Computed values

compound	space group	case	functional	Poisson's ratio (Hill)	longitudinal wave speed c<sub>L</sub> in a polycrystal [km/s]	speed of sound (shear waves, polycrystal) [km/s]	Debye temperature from elastic constants [K]	expt.
La3AlGe	Pm-3m	-	DFT (PBEsol)	0.277	3.923	2.180	218.9	-
rock-salt RbF	#225	-	r2SCAN meta-GGA	0.298	3.557	1.909	225.2	Poisson's ratio = 0.299 (rock salt, 295 K, Hill average of single-crystal constants, ultrasonic pulse), longitudinal speed of sound = 3.42 km/s (rock salt, polycrystal), transverse speed of sound = 1.82 km/s (rock salt, polycrystal), Debye temperature = 221 K (rocksalt, calorimetric, low-temperature limit)
O4 Si1 Sn1	#216	-	DFT (PBE)	0.400	7.228	2.947	350.3	-
Bi1 Ca6 N2 Sn1	#225	-	DFT-LDA	0.193	5.246	3.235	378.5	-
rock-salt AgBr	-	-	PBE+D3	0.400	2.945	1.205	140.6	Poisson's ratio = 0.399 (rock salt, single crystal, 300 K, Hill average of measured single-crystal constants, ultrasonic pulse), longitudinal speed of sound = 2.9 km/s, Debye temperature = 145 K (single crystal)
vacancy-ordered double perovskite Rb<sub>2</sub>PtBr<sub>6</sub>	#225	at the lattice parameters of Rb<sub>2</sub>SeBr<sub>6</sub>	DFT (PBE)	0.265	1.777	1.004	101.2	-
La1 Pb3	#221	-	DFT (PBE)	0.335	2.619	1.306	138.7	-
W3Al	Pm-3n	-	r2SCAN meta-GGA	0.257	5.511	3.152	419.5	-
Bi1 O3 Ti1	#221	-	DFT (PBEsol)	0.389	5.538	2.361	346.2	-
Ca1 O3 Si1	#221	at the lattice parameters of PbSiO<sub>3</sub>	revPBE	0.162	8.396	5.330	789.9	unstrained Ca1 O3 Si1 (wollastonite, P-1): longitudinal speed of sound = 7.48 km/s, transverse speed of sound = 4.26 km/s, Debye temperature = 594 K (from elastic constants)
rock-salt HgTe	-	relaxed from P3121	MACE-MPA-0 (machine-learned potential)	0.360	2.623	1.228	133.3	HgTe (F-43m): Poisson's ratio = 0.344 (isotropic average of measured elastic constants), longitudinal speed of sound = 2.76 km/s (298 K); HgTe (cubic, F-43m): Debye temperature = 143 K
Lu1 Ni1 P1	#216	-	PBE+U	0.325	4.491	2.285	299.8	-